DFT results

Formula & Symmetry & Case & lab value & Functional & Remark & Result \\
\hline
InBNSb & R3m & - & - & PBE & - & volume 17.8 Å3/atom \\
InSbSe2Te & R3m & - & - & PBE+D3(BJ) & doubtful: the gap is so narrow that the bands may be inverted & conduction-band effective mass 0.20 mₑ \\
LaBiSc2O6 & P3m1 & - & - & PBE & - & calculated VBM–CBM gap 1.78 eV \\
strontium zirconate (SrZrO3) & Pm-3m & at 5 GPa & SrZrO3 (Pnma) at ambient pressure: Poisson's ratio = 0.25 & BLYP & - & νH 0.266; vL (polycrystal) 7.454 km/s; transverse sound velocity vt of the polycrystalline aggregate 4.206 km/s; θD from elastic constants 572.2 K \\
Mg2GeCoO4 & R3m & - & - & PBE & - & average DOS within approximately ±0.2 eV of the Fermi level 0.370 states/eV per atom; spin polarization near the Fermi level -99.98 %; largest atomic spin magnetic moment 2.455 Bohr magnetons \\
BaNi2As2 & C2/m & - & - & PBE & - & average DOS within approximately ±0.2 eV of the Fermi level 0.743 states/eV per atom \\
Mg5Zn2O7 & C2/m & - & - & rigid-ion Morse (force field) & - & volume 9.4 Å3/atom \\
W3MoS8 & P-6m2 & at 6 GPa & - & SevenNet-0+D3(BJ) (machine-learned potential) & - & volume 16.2 Å3/atom \\
PbSb2O6-type strontium metaantimonate & - & - & volume = 14.35 Å³/atom (294 K, diffraction) & PBE & - & volume 15.1 Å3/atom \\
EuBi3 & P4/mmm & +1.5% biaxial strain in the (001) plane & - & WC & - & average DOS within approximately ±0.4 eV of the Fermi level 1.118 states/eV per atom; largest atomic spin magnetic moment 6.745 Bohr magnetons \\
SnCSi2O8 & C2 & -1.5% biaxial strain in the (001) plane & - & PBEsol0 & - & calculated VBM–CBM gap 5.42 eV \\
θ-alumina & - & -1% biaxial strain in the (001) plane & - & rigid-ion Morse (force field) & - & strain energy per atom 1.679 meV atom⁻¹; average of the two in-plane principal stresses (tension taken as positive) -3.034 GPa \\